Simulation summary

Calculations on C₂PtRb₂ in P3̄m1 with r2SCAN meta-GGA yield a volume of 26.3 Å^3/atom. In experiments on C2PtRb2 (P-3m1), the volume is 26.08 Å³/atom (diffraction).